Computed values

BiCuBa (space group P63/mmc) by GGA-PBEsol => ΔH_f -0.56 eV/atom
Ir2LiSi (space group Fm-3m) by rMS-RPBEl => density of states N(E) averaged over approximately E_F ± 0.4 eV 0.321 states/eV per atom
Ag4Au2InSn (space group P3m1), 2 + 2 superlattice by GGA-PBEsol => ΔH_f 0.02 eV/atom
BiLuO4 (space group C2/c) by r²SCAN => computed band gap 0.99 eV
NaCuBrI (space group P3m1) by GGA-PBEsol (remark: doubtful) => harmonic average of the effective mass of holes over crystal directions 0.552 m₀
4H-GeC by r²SCAN => atomic volume 11.9 Å³ per atom
ordered ZnIn0.5Ga0.5PO (space group Pm), 2 + 2 superlattice by GGA-PBEsol => density of states N(E) averaged over approximately E_F ± 0.4 eV 0.113 states/eV per atom
ordered Hf0.5Ti0.5GeO4 (space group I-4), 1 + 1 superlattice by GGA-PBEsol => computed band gap 2.67 eV
SbNbO4 (space group Cmc21) by r2SCAN+rVV10 => atomic volume 13.7 Å³ per atom; vs experiment: SbNbO4 (Pna21): volume 13.47 Å³/atom (diffraction)
Co3Al (space group Fm-3m) by PBEsol+DMFT => largest long-lived d-shell local moment in the paramagnetic state 1.539 Bohr magnetons, largest equal-time local magnetic moment of any d shell 1.845 Bohr magnetons, quasi-particle mass in units of the bare band mass 4.601
Ag4SbBi (space group F-43m) by r²SCAN => density of states N(E) averaged over approximately E_F ± 0.4 eV 0.358 states/eV per atom
Ag2RhRuW4 (space group P4/mmm), 1 + 1 superlattice by GGA-PBEsol => ΔH_f 0.37 eV/atom
CuAgAlFeS4 (space group I-4), 1 + 1 superlattice by r²SCAN (remark: not the ground state) => total magnetic moment per atom 0.62 Bohr magnetons per atom
Cu2AgI2Br2 (space group P-42m), 2 + 2 superlattice by WC (remark: doubtful: it includes the strain energy of another functional's geometry) => ΔH_f -0.35 eV/atom
ordered LaCoSi1.5Ge1.5 (space group Pmn21), 2 + 2 superlattice by PET-OMat-S (machine-learned potential) => atomic volume 17.9 Å³ per atom
MgCaSbI, two-dimensional (2D) nanosheet, two layers, parallel, I over Sb by r²SCAN => electron affinity χ 3.54 eV
Fe3N (space group P6322) by r²SCAN => total magnetic moment per atom 1.84 Bohr magnetons per atom; vs experiment: saturation moment per atom 1.51 μB (average per Fe atom)
YSiGe (space group P6/mmm), 1 + 1 superlattice by r²SCAN => density of states N(E) averaged over approximately E_F ± 0.4 eV 0.453 states/eV per atom
Pt3Al3Ti2 (space group R-3m), 2 + 2 superlattice by r2SCAN+SOC => ΔH_f -0.75 eV/atom
Ag4FeHf (space group F-43m) by AM05 => total magnetic moment per atom 0.35 Bohr magnetons per atom
BiInTe2 (space group R-3m) by PET-OMAD-S+D3(BJ) (machine-learned potential) => elastic stiffness coefficient c44 42.86 GPa, Hill-averaged Poisson ratio 0.320, aggregate compressional wave velocity V_P 2.892 km s⁻¹, speed of sound (shear waves, polycrystal) 1.488 km s⁻¹, Debye temperature derived from elastic moduli 159.7 K
TlAuSc2 (space group P4/mmm) by GGA-PBEsol => atomic volume 20.7 Å³ per atom
FeLa2Ba (space group R3m) by HSE06 => ΔH_f 0.56 eV/atom
Ga2SSe2 (space group I41md) by HSE06 => ΔH_f -0.71 eV/atom
SnInCu6 (space group P-6m2), 1 + 1 superlattice by HSE06 => density of states N(E) averaged over approximately E_F ± 0.4 eV 0.220 states/eV per atom
Zr2PdAuGa2 (space group P-6m2), 1 + 1 superlattice by vdW-DF-cx => density of states N(E) averaged over approximately E_F ± 0.4 eV 0.604 states/eV per atom, highest phonon frequency at q = 0 for the cell used in the calculation 246.2 cm⁻¹
ordered Hf0.5Zr0.5CuGa (space group P-3m1), 1 + 1 superlattice by r²SCAN => density 9.136 g/cc, mean nearest-neighbour distance 2.572 Å, lattice parameter a 4.190 Å, cell parameter along the c axis 6.410 Å, average bond length from Hf to its 14 closest atoms 2.909 Å, average bond length from Zr to its 14 closest atoms 2.983 Å
NbZrC (space group P-3m1), 2 + 2 superlattice by PET-OMat-S (machine-learned potential) => VRH shear modulus G 55.82 GPa, Hill-averaged Young's modulus 150.5 GPa, elastic stiffness coefficient c11 311.9 GPa, elastic stiffness coefficient c12 92.89 GPa, elastic stiffness coefficient c13 91.02 GPa, elastic stiffness coefficient c33 310.9 GPa
RbLaS2 (space group R-3m) by TASK (remark: doubtful) => harmonic average of the effective mass of holes over crystal directions 0.938 m₀
Al2AuAg (space group Pm), 3 + 3 superlattice by r²SCAN => ΔH_f -0.21 eV/atom
PdNiCo4Zr4 (space group Pmmn), 2 + 2 superlattice by GGA-PBEsol => ΔH_f -0.39 eV/atom
ordered HgSe0.5S0.5 (space group P-4m2), 2 + 2 superlattice by GGA-PBEsol => atomic volume 27.2 Å³ per atom